Fr2Au6Se3S (Cm, no. 8) / PET-MAD-S 1.6+D3(BJ) (machine-learned potential) (remark: doubtful: it relaxed to a cell whose proportions differ from the given one's by over 8%) / average volume per atom 29.8 Å³ per atom
PtS2Cl6 (P-1, no. 2) / r2SCAN+D3(BJ) (remark: without LO-TO splitting) / maximum zone-center phonon frequency (no LO-TO splitting) 490 cm-1
In2Ga4PAs5 (P3m1, no. 156) / LDA / average volume per atom 23.5 Å³ per atom
BaSe2O6 (R3, no. 146) / LDA / maximum phonon frequency at Γ (simulation cell) 797.6 cm-1
NaCd2GaO4 (I-42m, no. 121), cell parameters taken from AgCd2GaO4 / HSE / computed smallest direct gap 2.453 eV
GaAl3BAs5 (R3m, no. 160), biaxially strained by -1.5% in the (0001) plane / HSE (remark: without LO-TO splitting) / maximum zone-center phonon frequency (no LO-TO splitting) 657 cm-1
ZnGeO3 (zinc metagermanate) (R-3, no. 148), cell parameters taken from ZnHfO3 / HSEsol / computed smallest direct gap 2.592 eV
VW2 (I4/mmm, no. 139), [001]–[110] shear strain: +1.5% / HSE (remark: without LO-TO splitting) / maximum zone-center phonon frequency (no LO-TO splitting) 327 cm-1
Rb2Na2MgZn3As4 (Fmm2), at 1.5 GPa / r²SCAN / min. optical phonon freq. at Γ (imag. as negative) 74.25 cm-1
SrGa2B2O7 (R32, no. 155) / GGA-PBEsol / formation energy from the elements -2.38 eV/atom
TiF2 (R3m) / PBEsol+DMFT / maximum long-time d-shell magnetic moment in the paramagnetic phase 0.000 Bohr magnetons / maximum instantaneous local moment of a d shell 1.418 Bohr magnetons
MnFe3Ni2Ge2 (Fmmm, no. 69) / PET-OMat-S (machine-learned potential) / min. optical phonon freq. at Γ (imag. as negative) 101.9 cm-1
Y2ZnSb4 (P-4m2, no. 115) / r²SCAN / computed band gap 0.00 eV
MgMnTeO6 (P312, no. 149) / SevenNet-l3i5 (machine-learned potential) (remark: not the ground state; without LO-TO splitting) / maximum zone-center phonon frequency (no LO-TO splitting) 641 cm-1
Tl2SnPbTe3 (Cm, no. 8) / HSE / average volume per atom 36.6 Å³ per atom
SnSi2 (I-4m2, no. 119), biaxially strained by -1% in the (001) plane / GGA-PBEsol / average volume per atom 24.1 Å³ per atom
BaSrYAsO6 (F-43m, no. 216) / MACE-MPA-0 (machine-learned potential) / formation energy from the elements -2.71 eV/atom
Li2BaTe2 (P-3m1, no. 164) / r2SCAN+D3(BJ) / average volume per atom 31.0 Å³ per atom
ceria (cerium(IV) oxide) / r²SCAN (remark: without LO-TO splitting) / maximum zone-center phonon frequency (no LO-TO splitting) 435 cm-1; vs experiment: highest zone-centre phonon = 462 cm⁻¹ (cubic fluorite, powder, Raman spectroscopy)
Ba3Zn2As4 (C2/m, no. 12), cell parameters taken from Ba3Zn2P4 / MACE-MPA-0 (machine-learned potential) / min. optical phonon freq. at Γ (imag. as negative) 68.58 cm-1
Sc2AlN3 (P21/m, no. 11) / HSE (remark: doubtful: it includes the strain energy of another functional's geometry) / formation energy from the elements -1.78 eV/atom
InAl2P3 (Imm2, no. 44) / GGA-PBEsol / min. optical phonon freq. at Γ (imag. as negative) 86.57 cm-1 / lattice thermal conductivity (κ_xx + κ_yy + κ_zz)/3 at 300 K 28.57 W/m·K / lattice thermal conductivity (κ_xx + κ_yy + κ_zz)/3 at 300 K with one isotope per element 28.63 W/m·K
InAl2GaSb4 (I-4, no. 82) / r²SCAN / average volume per atom 30.6 Å³ per atom
TiB3N4 (Pm, no. 6) / GFN1-xTB (tight binding) / average volume per atom 7.2 Å³ per atom